DFT results

* Cs2PbSnBr6 (#123): GGA-PBE lattice constant a 5.963 Å, unit-cell edge length c 11.92 Å, theoretical density 4.198 g/cm3, avg. NN distance r_NN 3.209 Å
* V6Mo6Fe (#166): GGA-PBE lattice constant a 4.923 Å, unit-cell edge length c 26.77 Å
* lanthanum titanium trioxide (LaTiO3) (#167): GGA-PBEsol lattice constant a 5.574 Å, unit-cell edge length c 13.37 Å, theoretical density 6.503 g/cm3, avg. NN distance r_NN 2.079 Å
* H2ZnSO5 (#2), -3.6% biaxial strain in the (100) plane: r²SCAN lattice constant a 5.250 Å, b lattice parameter 4.947 Å, unit-cell edge length c 7.218 Å, theoretical density 3.552 g/cm3, avg. NN distance r_NN 1.371 Å, shortest center-to-vertex distance in the Zn coordination polyhedron 2.010 Å; vs experimental value: unstrained H2ZnSO5 (C2/c): density 3.28 g/cm³ (288 K)
* Bi5SbTe6 (#156), -0.75% biaxial strain in the (0001) plane: PBE+D3(BJ) lattice constant a 4.368 Å, unit-cell edge length c 23.96 Å, theoretical density 8.106 g/cm3, avg. NN distance r_NN 3.079 Å, shortest center-to-vertex distance in the Bi coordination polyhedron 3.051 Å, maximum first-shell Bi–neighbour separation r_max 3.244 Å
* Al2GaP2As (#156), -1% uniaxial strain along [11-20]: GGA-PBE lattice constant a 3.947 Å, unit-cell edge length c 9.683 Å, theoretical density 3.334 g/cm3, avg. NN distance r_NN 2.398 Å, shortest center-to-vertex distance in the P coordination polyhedron 2.387 Å, maximum first-shell P–neighbour separation r_max 2.403 Å
* VS2O6 (#14): PBE+U lattice constant a 5.068 Å, b lattice parameter 7.222 Å, unit-cell edge length c 8.947 Å, ∠(a, c) of the conventional cell 123.7 degrees
* MgCdZn2O4 (#8): GGA-PBEsol lattice constant a 12.21 Å, b lattice parameter 3.319 Å, unit-cell edge length c 5.768 Å, theoretical density 5.338 g/cm3, avg. NN distance r_NN 1.999 Å, ∠(a, c) of the conventional cell 118.0 degrees
* SiGe (P21/m), +2% biaxial strain in the (001) plane: GGA-PBEsol lattice constant a 5.644 Å, b lattice parameter 4.002 Å, unit-cell edge length c 7.780 Å, theoretical density 3.807 g/cm3, avg. NN distance r_NN 2.388 Å, shortest center-to-vertex distance in the Si coordination polyhedron 2.362 Å
* SrNbSbS6 (#149), +1.5% uniaxial strain along [0001]: DFT-LDA lattice constant a 6.387 Å, unit-cell edge length c 6.184 Å, theoretical density 3.760 g/cm3, avg. NN distance r_NN 2.487 Å, shortest center-to-vertex distance in the S coordination polyhedron 2.418 Å, maximum first-shell S–neighbour separation r_max 2.494 Å
* Li2Sr2CTe (#31), -0.8% uniaxial strain along [100]: GGA-PBEsol lattice constant a 4.077 Å, b lattice parameter 7.522 Å, unit-cell edge length c 8.491 Å, theoretical density 4.192 g/cm3, avg. NN distance r_NN 2.524 Å, shortest center-to-vertex distance in the Te coordination polyhedron 2.765 Å
* InGaAlN3 (#8): GGA-PBEsol lattice constant a 12.06 Å, b lattice parameter 3.260 Å, unit-cell edge length c 7.773 Å, theoretical density 5.697 g/cm3, avg. NN distance r_NN 1.950 Å, ∠(a, c) of the conventional cell 104.7 degrees
* Sr4Fe4O11 (#65): r²SCAN lattice constant a 7.670 Å, b lattice parameter 10.97 Å, unit-cell edge length c 5.467 Å, theoretical density 5.414 g/cm3, avg. NN distance r_NN 2.038 Å, shortest center-to-vertex distance in the Sr coordination polyhedron 2.526 Å; vs experimental value: a = 7.702, b = 10.974, c = 5.473 Å (diffraction, on the paper's own axes)
* theta-alumina, at 5 GPa: GGA-PBEsol lattice constant a 11.71 Å, b lattice parameter 2.908 Å, unit-cell edge length c 5.624 Å, theoretical density 3.645 g/cm3, avg. NN distance r_NN 1.787 Å, shortest center-to-vertex distance in the O coordination polyhedron 1.760 Å; vs experimental value: Al2O3 (C2/m): a = 11.86, c = 5.63 Å (powder, X-ray diffraction, on the paper's own axes); Al2O3 (θ, monoclinic, C2/m) at ambient pressure: density 3.56 g/cm³
* D022 VPd3 (#139), +1.2% biaxial strain in the (001) plane: GGA-PBEsol lattice constant a 3.860 Å, unit-cell edge length c 7.599 Å, theoretical density 10.86 g/cm3, avg. NN distance r_NN 2.708 Å, shortest center-to-vertex distance in the V coordination polyhedron 2.708 Å, maximum first-shell V–neighbour separation r_max 2.729 Å; vs experimental value: unstrained VPd3 (I4/mmm): a = 3.847, c = 7.753 Å (diffraction)
* Ge3SSe2 (P-3m1), at 3 GPa: GGA-PBEsol lattice constant a 3.826 Å, unit-cell edge length c 9.362 Å, theoretical density 5.707 g/cm3, avg. NN distance r_NN 2.691 Å, average nearest-neighbor distance at the 6-coordinate Ge site 2.705 Å
* Sc2TaNbN4 (#156), +2.4% biaxial strain in the (11-20) plane: GGA-PBE lattice constant a 3.134 Å, unit-cell edge length c 21.75 Å, theoretical density 7.679 g/cm3, avg. NN distance r_NN 2.219 Å, shortest center-to-vertex distance in the Sc coordination polyhedron 2.209 Å, maximum first-shell Sc–neighbour separation r_max 2.323 Å
* ZrReS4 (#187), at 2 GPa: rev-vdW-DF2 lattice constant a 3.372 Å, unit-cell edge length c 11.64 Å, theoretical density 5.877 g/cm3, avg. NN distance r_NN 2.477 Å, average nearest-neighbor distance at the 6-coordinate Zr site 2.535 Å
* 2H-copper indium oxide, -0.8% biaxial strain in the (11-20) plane: GGA-PBEsol lattice constant a 3.298 Å, unit-cell edge length c 11.45 Å, theoretical density 6.429 g/cm3, avg. NN distance r_NN 1.904 Å, shortest center-to-vertex distance in the In coordination polyhedron 2.171 Å, maximum first-shell In–neighbour separation r_max 2.184 Å
* Nb3MoCrN5 (P3m1), at 6 GPa: GGA-PBEsol lattice constant a 2.865 Å, unit-cell edge length c 13.82 Å, theoretical density 8.393 g/cm3, avg. NN distance r_NN 2.142 Å, shortest center-to-vertex distance in the Cr coordination polyhedron 2.073 Å, maximum first-shell Cr–neighbour separation r_max 2.075 Å
* TbEu2Os (#62): PBE+U lattice constant a 7.667 Å, b lattice parameter 9.808 Å, unit-cell edge length c 6.586 Å
* Sc6Ni7Tl8Ga8 (#225): GGA-PBE lattice constant a 12.82 Å
* GeSi2 (#8), -2% uniaxial strain along [100]: GGA-PBEsol lattice constant a 14.19 Å, b lattice parameter 3.902 Å, unit-cell edge length c 9.353 Å, theoretical density 3.437 g/cm3, avg. NN distance r_NN 2.360 Å, shortest center-to-vertex distance in the Ge coordination polyhedron 2.385 Å
* BaSrHfTiO6 (#216): GGA-PBEsol lattice constant a 8.063 Å, theoretical density 6.934 g/cm3, avg. NN distance r_NN 2.154 Å